Simulation summary

Ga16As15I (space group P3m1) by r²SCANh → computed Eg^dir 1.50 eV, theoretical density 5.28 g/cm^3, E_hull (compound itself excluded from the hull) 83 meV atom⁻¹
Cs2HfS3 (space group Cmcm, No. 63) by HSE06 → computed Eg^dir 2.93 eV
ZnBe4Te5 (space group Cmc21, No. 36) by HSE06 → computed Eg^dir 3.16 eV, computed Eg (with SOC) 2.45 eV
orthorhombic silicon diphosphide (space group Pnma, No. 62) by HSE06 → computed Eg^dir 2.09 eV; vs expt.: smallest direct gap = 2.26 eV (orthorhombic layered, polarisation-resolved reflectance contrast)
lithium aluminate (LiAlO2) (space group Pmmn, No. 59) by r2SCAN → computed Eg^dir 7.31 eV
corundum-type cobalt(III) oxide by HSE06 → computed Eg^dir 3.79 eV, theoretical density 6.58 g/cm^3, E_hull (compound itself excluded from the hull) 87 meV atom⁻¹; vs expt.: Co2O3 (phase not stated): density = 5.18 g/cm³ (288 to 298 K)
ordered W0.5Mo0.5O3 (space group P3m1, No. 156) by HSE06 → computed Eg^dir 3.47 eV
CuAl3P2Se2 (space group P-4m2, No. 115) by HSE06 → computed Eg^dir 1.92 eV, theoretical density 3.57 g/cm^3, E_hull (compound itself excluded from the hull) 8 meV atom⁻¹
LiGaGeO4 (space group I-4, No. 82) by r2SCAN → computed Eg^dir 4.30 eV
barium aluminum tantalate (Ba2AlTaO6) (space group Fm-3m, No. 225) by HSE06 → computed Eg^dir 5.24 eV, computed Eg (with SOC) 5.14 eV, theoretical density 7.62 g/cm^3, E_hull (compound itself excluded from the hull) 18 meV atom⁻¹
CsAgTe (space group Cmcm, No. 63) by HSE06 → computed Eg^dir 2.88 eV, computed Eg (with SOC) 2.47 eV
ScGaO3 (space group P63cm, No. 185) by HSE06 → computed Eg^dir 5.08 eV